Simulation summary

Within HSE06, Hf2SnN (R3m) is found to have a mean atomic volume of 17 Å³/atom.
Ag2SnGeAs2 (P1) was studied in PBEsol, where its calculated density equals 6.862 g/cm³, its average nearest-neighbor distance ⟨dNN⟩ equals 2.511 angstrom, its cell length a equals 4.789 angstrom, its unit-cell parameter b equals 4.881 angstrom, its lattice parameter c equals 6.584 angstrom and its mean distance between the silver site and the 4 closest atoms equals 2.577 angstrom.
Within HISS, SiC (P3m1) is found to have a mean atomic volume of 10 Å³/atom. Experimentally, SiC (R3m) has a volume of 10.35 Å³/atom (diffraction).
Within LDA, L12 Ni3Ge (-0.8% [111] uniaxial strain) is found to have an average DOS within approximately ±0.2 eV of the Fermi level of 0.556 states/eV per atom, an average electron speed at the Fermi level of 1.479 10⁵ m/s, an E(ε) − E(0) of 0.736 meV/atom and a uniaxial stress σ (positive in tension) of -2.624 GPa.
ZrTaFe2 (P4/mmm) was studied in rMS-RPBEl, where its heat of formation equals -0.2 eV atom⁻¹.
Ca3CdF8 (Pm-3m) was studied in PET-OMAD-S (machine-learned potential), where its isotropic average of the lattice thermal conductivity tensor at room temperature equals 4.212 W/m-K and its average lattice thermal conductivity of the isotopically pure crystal at room temperature equals 4.225 W/m-K.
Within M05-2X, LiCdInSe3 (Cm) (+2.4% biaxial strain in the (001) plane, other dimensions held) is found to have a computed lowest direct bandgap of 4.197 eV.
Within GFN1-xTB (tight binding), Sn4Ge7Si (P3m1) (-2% biaxial strain parallel to (0001)) is found to have an E(ε) − E(0) of 7.059 meV/atom and an average in-plane stress (σxx + σyy)/2 (tensile > 0) of -1.910 GPa.